DFT results

Compound & Symmetry & Case & Functional & Result & lab value \\
\hline
ordered Si$_{0.5}$Ge$_{0.25}$Sn$_{0.25}$ & Cm, no. 8 & -3.6% uniaxial strain along [100], other dimensions held & PBE & near-Fermi-level density of states (DOS, window half-width ≈ 0.4 eV) 0.118 states/eV per atom; E(ε) − E(0) 12.96 meV/atom; uniaxial stress (+ tensile, − compressive) -4.718 GPa & - \\
PtAuSn2 & P-3m1 & - & PW91 & near-Fermi-level density of states (DOS, window half-width ≈ 0.2 eV) 0.473 states/eV per atom; average Fermi velocity 7.219 10⁵ m/s & - \\
brannerite-type ZnV$_2$O$_6$ & - & -3.6% uniaxial strain along [010] & PET-OMAD-S (machine-learned potential) & volume per atom 11.4 Å^3/atom & unstrained ZnV2O6 (C2): volume = 11.07 Å³/atom (diffraction) \\
zinc blende ZnS & - & +2% biaxial strain in the (111) plane & HSE06 & computed band gap E$_g$ 2.69 eV & unstrained ZnS (F-43m): band gap = 3.7 eV (295 K, optical transmission) \\